At the HSE06 level, Zn₂TeS (space group Cm, No. 8) shows a calculated least direct gap of 2.11 eV and a calculated band gap with spin-orbit coupling of 1.99 eV. In the lab, ZnS0.5Te0.5 (alloy) shows a band gap of 2.36 eV. At the HSE06 level, CdAg₂GeTe₂Se₂ (space group C2, No. 5) shows a calculated least direct gap of 0.80 eV and a calculated band gap with spin-orbit coupling of 0.63 eV. At the HSE06 level, GaCd₂LiS₄ (space group Pmn2₁, No. 31) shows a calculated least direct gap of 3.16 eV. According to HSE06, Hg₄MgS₅ (space group I-4m2, No. 119) has a calculated least direct gap of 0.96 eV and a calculated band gap with spin-orbit coupling of 0.93 eV. According to r2SCANh, Ga2GeS (space group I-42d) has a calculated least direct gap of 1.71 eV, a calculated band gap with spin-orbit coupling of 1.69 eV, a density of 4.62 g/cm³ and an energy above competing phases of 9 meV/atom. According to HSE06, GaHg₂CuS₄ (space group I-4, No. 82) has a calculated least direct gap of 1.02 eV, a calculated band gap with spin-orbit coupling of 1.01 eV, a density of 6.21 g/cm³ and an energy above competing phases of 7 meV/atom. At the HSE06 level, ZrSr₄N₄ (space group P-1, No. 2) shows a calculated least direct gap of 1.88 eV and a calculated band gap with spin-orbit coupling of 1.76 eV. At the HSE06 level, RuRb₂ONI₅ (space group Pnma, No. 62) shows a calculated least direct gap of 2.26 eV. At the HSE06 level, monoclinic Cu₂GeS₃ shows a calculated least direct gap of 1.20 eV. In the lab, Cu2GeS3 (Cc) shows a band gap of 1.65 eV (powder, 295 K, quantum-efficiency edge). At the HSE06 level, In₂ZnGeN₄ (space group Pmn2₁, No. 31) shows a calculated least direct gap of 1.70 eV and a calculated band gap with spin-orbit coupling of 1.70 eV. At the HSE06 level, Sm₂OS₂ (space group P2₁/c, No. 14) (remark: 4f levels left out) shows a calculated least direct gap of 3.50 eV and a calculated band gap with spin-orbit coupling of 3.34 eV. According to HSE06, Ga₂GeBr₈ (space group C2/m, No. 12) has a calculated least direct gap of 3.80 eV. At the HSE06 level, SnCu₂K₂Te₄ (space group Fmm2, No. 42) shows a calculated least direct gap of 0.85 eV and a calculated band gap with spin-orbit coupling of 0.69 eV. At the HSE06 level, AuZnCuSiTeSe₂S (space group P2₁, No. 4) shows a calculated least direct gap of 1.98 eV. At the HSE06 level, FeSbSe (space group P2₁/c, No. 14) shows a calculated least direct gap of 1.43 eV. According to HSE06, spinel ZnIn2O4 (space group Fd-3m) has a calculated least direct gap of 2.99 eV, a calculated band gap with spin-orbit coupling of 2.97 eV, a density of 6.71 g/cm³ and an energy above competing phases of 29 meV/atom. At the HSE06 level, Ba₃In₂P₄O₁₆ (space group P2₁/c, No. 14) shows a calculated least direct gap of 5.86 eV, a calculated band gap with spin-orbit coupling of 5.86 eV, a density of 4.68 g/cm³ and an energy above competing phases of -19 meV/atom. At the HSE06 level, Bi2WO6 (space group C2/m) shows a calculated least direct gap of 3.40 eV. According to HSE06, LaSbO₄ (space group P2₁/c, No. 14) has a calculated least direct gap of 4.07 eV and a calculated band gap with spin-orbit coupling of 4.02 eV. At the r²SCAN level, orthorhombic InLaO₃ (space group Pnma, No. 62) shows a calculated least direct gap of 3.50 eV. According to HSE06, SrZnB2O5 (space group C2) has a calculated least direct gap of 6.12 eV. At the HSE06 level, Hg4SiS6 (space group Cc) shows a calculated least direct gap of 1.28 eV. According to HSEsol, MgTe₂O₅ (space group Pbcn, No. 60) has a calculated least direct gap of 3.29 eV, a density of 5.28 g/cm³ and an energy above competing phases of 15 meV/atom. At the HSE06 level, Mo₃Nd₂O₁₂ (space group C2/c, No. 15) (remark: 4f levels left out) shows a calculated least direct gap of 4.97 eV and a calculated band gap with spin-orbit coupling of 4.97 eV.